1. Cs4Ge4Ta2O15 [R-3m]: DFT-r2SCAN net magnetic moment μ 0.0 μB/atom
2. ZnAu3O4 [R-3m]: DD-RSH-CAM with spin-orbit coupling theoretical bandgap 2.0 eV
3. RbYTi2O6 [P4/mmm], element: O, temperature: 1200, vacancies: 2: PET-MAD corrected by r2SCAN, by classical dynamics (remark: from a line fitted to a curved Arrhenius plot) activation energy for O diffusion with 2% O vacancies from MD with a DFT-corrected potential 0.71 eV
4. antifluorite K<sub>2</sub>Se [Fm-3m, cubic]: DFT-r2SCAN formation enthalpy -1.3 eV/atom [expt.: formation enthalpy -394 kJ/mol (298 K, thermochemical tables)]
5. Cd2SiO4 [Fd-3m]: the study of doping limits (r2SCAN, against HSE06's band edges) p-type Fermi-level pinning energy above the valence-band maximum 0.73 eV, n-type Fermi-level limit below E<sub>C</sub> -0.32 eV
6. Nb2TeBr3 [P-1]: r2SCAN+D4 volume per atom 26 Å³ per atom
7. Zn3Sb2As2O6F6 [Fmm2]: r2SCAN+rVV10 net magnetic moment μ 0.0 μB/atom
8. Er<sub>2</sub>NiRhSb<sub>2</sub>(113) surface [P-4m2, tetragonal], no spin: r2SCAN+rVV10 vacuum work function 3.8 eV
9. SiC [P6<sub>3</sub>, hexagonal], V<sub>Si</sub><sup>0</sup>: DFT-r2SCAN vacancy-induced change in total magnetic moment 0.00 Bohr magnetons
10. Mg<sub>3</sub>ZnO<sub>4</sub> [P4/mmm, tetragonal]: DFT-HSE06 net magnetic moment μ 0.0 μB/atom
11. Sr<sub>3</sub>La<sub>2</sub>Pb<sub>3</sub>(0001) surface [P6<sub>3</sub>/mcm, hexagonal]: DFT-r2SCAN specific surface energy 0.6 J m⁻²
12. Al<sub>4</sub>RhF<sub>15</sub> [R-3c, rhombohedral]: DFT-r2SCAN formation enthalpy -3.4 eV/atom